Crystal	Space group	Case	measured	Method	Result
intermetallic Ti3Mo3IrAl	R3, no. 146	-	-	TM	mean atomic volume 15.3 A^3/atom
Cu2 La1 Lu1 O2 Se2	P4mm, no. 99	-	-	DFT-PBEsol	mean atomic volume 16.4 A^3/atom
intermetallic HfTiZnCu	P4mm, no. 99	-	-	DFT-PBEsol	stiffness matrix element C13 114.2 GPa; stiffness matrix element C33 154.1 GPa; stiffness matrix element C44 81.66 GPa; intraband plasma frequency ωp (isotropic average) 3.775 eV; intraband plasma energy for polarisation parallel to the basal plane 4.203 eV; bare c-axis plasma frequency ωp,c 2.723 eV
Ba3MgSe4 (barium magnesium selenide)	Pm-3m, no. 221	-	-	N12-SX	calculated band gap 1.01 eV
Al1 Ga1 N1 P1	P3m1, no. 156	-	-	r²SCAN-L	heat of formation -0.61 eV atom⁻¹
GaS	R-3m	+1.12% shear strain between [1-100] and [0001]	GaS (3-layer polytype, R-3m): band gap 2.55 eV (film, room-temperature photoluminescence)	N12-SX	calculated band gap 2.62 eV
molybdenum mononitride	P6_3/mmc, no. 194	-	MoN (P63mc): volume 10.01 Å³/atom (diffraction)	DFT (LDA)	mean atomic volume 9.6 A^3/atom
Cs5AgCl4 (cesium silver chloride)	I4/mmm, no. 139	-1.6% [001] uniaxial strain	-	PBEsol+D3(BJ)	mean atomic volume 39.6 A^3/atom
NaAlTe2	R-3m	-	-	hybrid DFT (HSE06)	calculated band gap 0.88 eV
Al1 As2 In3 N2	Cm, no. 8	-	-	hybrid DFT (HSE06)	heat of formation -0.08 eV atom⁻¹
C2 Cu1 N2 S2	P2_1/c, no. 14	-	C2 Cu1 N2 S2 (P-1): ordered moment 0.3 μB (for Cu, at 1.4 K, by neutron diffraction, on a powder)	HSE12s	highest spin moment of any atom 0.703 Bohr magnetons
NaAg2BiCl6 (sodium silver bismuth chloride)	R3, no. 146	-	-	DFT-PBEsol	isotropic shear modulus μ (Hill approximation) 6.07 GPa; aggregate Young's modulus Y (VRH) 17.11 GPa; stiffness matrix element C11 41.56 GPa; stiffness matrix element C12 29.87 GPa; stiffness matrix element C13 26.81 GPa; stiffness matrix element C33 35.31 GPa